Simulation summary

formula & symmetry & case & theory & remark & computed electronic band gap [eV] & experiment \\
\hline
tetragonal perovskite BaTiO3 & - & +1% biaxial (100) strain at constant perpendicular cell length & GW (G0W0@PBE) & - & 3.3 & unstrained BaTiO3 (perovskite, P4mm): band gap = 3.3 eV (approximate) \\
cubic ZnS & - & - & PBE+D2 & - & 2.2 & band gap = 3.66 eV (zincblende, 300 K, direct) \\
monoclinic HfTi2RuO8 & #6 & - & r2SCAN meta-GGA & - & 0.2 & - \\
zinc-blende GaAs & F-43m & - & DFT (PBE) & doubtful: the gap is so narrow that the bands may be crossed or inverted & 0.0 & band gap = 1.42 eV (300 K, bulk) \\
rhombohedral Ga2TeSe & #160 & - & PBE+D3(BJ) & - & 0.3 & GaTe0.5Se0.5 (alloy, monoclinic, C2/m): band gap = 1.8 eV (nanostructure, photoluminescence) \\
MgZn3O4 & Cm & - & HSE06@PBE & - & 3.1 & MgZn3O4 (alloy, P63mc): band gap = 3.83 eV (film, optical absorption) \\
rhombohedral MoS2 & - & +1.6% strain applied along the [11-20] axis & GW (G0W0@PBE) & - & 1.1 & - \\
trigonal GeSi3 & #156 & -2.4% isotropic strain within the (0001) plane & GW (G0W0@PBE) & - & 0.8 & - \\
HfN & P63/mmc & at 5 GPa, started as P63/mmc & DFT (PBE) & - & 0.0 & HfN (Fm-3m) at ambient pressure: band gap = 0 eV (a metal, no gap) \\
trigonal ScBN2 & #156 & - & PW91 & - & 2.0 & - \\
tetragonal HfO2 & #137 & - & GW (G0W0@PBE) & - & 6.2 & HfO2 (phase not stated): band gap = 5.8 eV (approximate) \\
cubic CsTlBr3 & #221 & -1.5% strain applied along the [110] axis & PBE+D4 & - & 0.0 & - \\